## Rb4LiI5 (R-3m)
MACE-MPA-0 (machine-learned potential) results
remark: without LO-TO splitting
highest Γ-point phonon frequency: 209 cm⁻¹

## rock salt strontium oxide, [001] axis strained uniaxially by +1.5%
PBEsol results
remark: without LO-TO splitting
highest Γ-point phonon frequency: 214 cm⁻¹
lab value: unstrained SrO (Fm-3m): highest zone-centre phonon = 224.2 cm⁻¹ (TO mode)

## TiPtGe (P-6m2)
SevenNet-l3i5 (machine-learned potential) results
remark: without LO-TO splitting
highest Γ-point phonon frequency: 235 cm⁻¹

## In2SnSe5 (P1)
r²SCAN results
remark: without LO-TO splitting
highest Γ-point phonon frequency: 256 cm⁻¹

## Co2SbAsS2 (P2_1), [001] axis strained uniaxially by +1%
PET-OMat-S+D3(BJ) (machine-learned potential) results
remark: without LO-TO splitting
highest Γ-point phonon frequency: 386 cm⁻¹

## alpha-strontium metasilicate, under biaxial strain of +0.8% in the (100) plane
PET-OMAD-S (machine-learned potential) results
remark: without LO-TO splitting
highest Γ-point phonon frequency: 1103 cm⁻¹

## potassium fluoroselenite (KSeO2F) (P2_1/m), [100] axis strained uniaxially by -0.8%
HSE06 results
remark: without LO-TO splitting
highest Γ-point phonon frequency: 937 cm⁻¹

## V6N (P-31m)
MACE-MPA-0 (machine-learned potential) results
remark: without LO-TO splitting
highest Γ-point phonon frequency: 515 cm⁻¹

## LiMg2GaS4 (I-42m)
PBEsol results
remark: without LO-TO splitting
highest Γ-point phonon frequency: 353 cm⁻¹

## Zn2GeSiP4 (I-4)
PET-OMAD-S+D3(BJ) (machine-learned potential) results
remark: without LO-TO splitting
highest Γ-point phonon frequency: 480 cm⁻¹

## BaPbGe2O6 (Fm-3m)
MACE-MPA-0 (machine-learned potential) results
remark: without LO-TO splitting
highest Γ-point phonon frequency: 624 cm⁻¹

## Nb6C2ON3 (Cm), +2.4% biaxial strain in the (001) plane, other dimensions held
r²SCAN results
remark: without LO-TO splitting
highest Γ-point phonon frequency: 666 cm⁻¹

## Ni7Al (I4/mmm), under biaxial strain of -0.75% in the (100) plane
EAM (force field) results
remark: without LO-TO splitting
highest Γ-point phonon frequency: 368 cm⁻¹

## InGa3BAs5 (R3m)
PET-OMat-S (machine-learned potential) results
remark: without LO-TO splitting
highest Γ-point phonon frequency: 602 cm⁻¹

## CaNi3Al2 (P6/mmm), at 8 GPa
r²SCAN results
remark: without LO-TO splitting
highest Γ-point phonon frequency: 432 cm⁻¹

## Cd2SnS2Se (P3m1)
optPBE-vdW results
remark: without LO-TO splitting
highest Γ-point phonon frequency: 231 cm⁻¹

## CsRbKBi (F-43m)
PBEsol+D3 results
remark: without LO-TO splitting
highest Γ-point phonon frequency: 95 cm⁻¹

## NbS (P-6m2), -2% biaxial strain in the (10-10) plane
r²SCAN results
remark: without LO-TO splitting
highest Γ-point phonon frequency: 383 cm⁻¹

## WRh2 (Immm)
PET-OMat-S (machine-learned potential) results
remark: without LO-TO splitting
highest Γ-point phonon frequency: 210 cm⁻¹

## InGa3Te3S (P3m1), under biaxial strain of -2% in the (0001) plane
PET-OMAD-S+D3(BJ) (machine-learned potential) results
remark: without LO-TO splitting
highest Γ-point phonon frequency: 296 cm⁻¹

## Ga3AlN3Sb (P3m1)
PBEsol results
remark: without LO-TO splitting
highest Γ-point phonon frequency: 712 cm⁻¹

## Sn7GeAs8Se8 (P2), at 2 GPa
r2SCAN+D3(BJ) results
remark: without LO-TO splitting
highest Γ-point phonon frequency: 293 cm⁻¹

## BeZnGe2As4 (I-4)
PBEsol results
remark: without LO-TO splitting
highest Γ-point phonon frequency: 517 cm⁻¹

## SrCaSb (I4/mmm)
MACE-MPA-0+D3(BJ) (machine-learned potential) results
remark: without LO-TO splitting
highest Γ-point phonon frequency: 209 cm⁻¹